Computed values

## tetragonal Ba5Bi2OSe (P4/mmm, tetragonal)
HSE results
remark: without LO-TO splitting
highest Γ-point phonon frequency: 209 cm-1

## 1T-hafnium disulfide (P-3m1, trigonal), +1% biaxial strain in the (0001) plane
PET-OMat-S+D3(BJ) (machine-learned potential) results
elastic strain energy: 2.188 meV/atom
mean in-plane stress (negative in compression): 1.630 GPa

## HP-bismuth oxide
r²SCAN results
volume: 16.0 A^3/atom
expt.: Bi2O3 (P-421c): volume 16.91 Å³/atom (diffraction)

## trigonal lanthanum lutetium oxide (P3m1, trigonal), at 3 GPa
GGA-PBEsol results
relative volume variation: -2.168 %

## hcp iron (P6_3/mmc, hexagonal)
GGA-PBEsol results
D(E) averaged from about 0.2 eV below to about 0.2 eV above EF: 1.163 states/eV per atom
mean Fermi speed: 3.717 10⁵ m/s
C12: 195.1 GPa
C13: 164.0 GPa
C44: 193.0 GPa

## orthorhombic HfZrN (Pmn2_1, orthorhombic)
r2SCAN+SOC results
D(E) averaged from about 0.2 eV below to about 0.2 eV above EF: 0.416 states/eV per atom

## La2B3C (Imm2)
PET-OMAD-S (machine-learned potential) results
bulk modulus B: 146 GPa

## rhombohedral Ag2MgSnCl6 (R3, rhombohedral)
PET-MAD-S 1.6 (machine-learned potential) results
C44: 10.60 GPa
VRH Poisson's ratio: 0.394
longitudinal sound velocity vl (polycrystalline): 3.643 km/s
shear sound speed (polycrystalline): 1.526 km/s
θD^el: 176.4 K